Calculated properties

| Crystal | Space group | System | Theory | Average volume per atom [Å^3/atom] | lab value |
|---|---|---|---|---|---|
| Bi2FeNb6 | P-62m, hexagonal | - | DFT (PBEsol) | 18.5 | - |
| Al5Co4Mo | P4/mmm, tetragonal | -1.2% biaxial strain in the (001) plane | DFT (r2SCAN) | 12.0 | - |
| BaLa3Te4 | Cmmm | - | DFT (PBEsol) | 34.4 | - |
| Pd5Pt3 | I-4m2, tetragonal | - | EAM (force field) | 14.7 | - |
| Mg2ZrRh4Ge | P4/mmm | - | hybrid DFT (HSE06) | 14.8 | - |
| Bi3Ag4Mg4Sb | I4mm, tetragonal | - | hybrid DFT (HSE06) | 23.3 | - |
| CeCuPO | R-3m | - | DFT (PBEsol) | 15.6 | - |
| Mg2HgCdTe4 | P3m1 | - | DFT (r2SCAN) | 34.6 | - |
| Nb3Sb2 | R-3m, rhombohedral | - | MACE-MPA-0 (machine-learned potential) | 20.9 | - |
| Co3NbTi2 | Amm2, orthorhombic | - | PET-OMat-S (machine-learned potential) | 13.9 | - |
| ordered Mg0.6Hg0.4Se | I-4m2, tetragonal | -0.75% biaxial strain in the (001) plane | DFT (PBEsol) | 27.2 | - |
| In3Se2S | P3m1, trigonal | at 1.5 GPa | r2SCAN+D3(BJ) | 27.1 | - |
| Nb2ZrSiC4 | P3m1, trigonal | - | MS-PBEl | 13.8 | - |
| CdMnPbF6 | P312, trigonal | - | PET-OMat-S (machine-learned potential) | 16.9 | - |
| CrB-type niobium monoboride | Cmcm, orthorhombic | -2% uniaxial strain along [100] | DFT (PBEsol) | 11.1 | unstrained NbB (Cmcm): volume = 11.39 Å³/atom (diffraction) |
| In2NiYb | Cmcm, orthorhombic | - | DFT (r2SCAN) | 20.7 | volume = 21.08 Å³/atom (diffraction) |
| PbTi4Sb | P-6m2, hexagonal | - | DFT (r2SCAN) | 18.6 | - |
| ordered PbS0.25Se0.75 | Cmmm, orthorhombic | - | DFT (PBEsol) | 27.7 | - |
| SrRuAl2 | Cmcm | - | DFT (r2SCAN) | 22.2 | - |
| CoNiB2 | Pmc21 | - | DFT (LDA) | 7.6 | - |
| GaNaAsH | P63mc, hexagonal | - | DFT (PBEsol) | 18.4 | - |
| AlCu3Pt4 | I4/mmm, tetragonal | +2% biaxial strain in the (001) plane | MACE-MPA-0 (machine-learned potential) | 14.0 | - |
| Sn5ZrN8 | R-3m, rhombohedral | - | AM05 | 13.3 | - |
| Tl2Cu2ZrSe4 | C2/m | - | DFT (PBEsol) | 22.5 | - |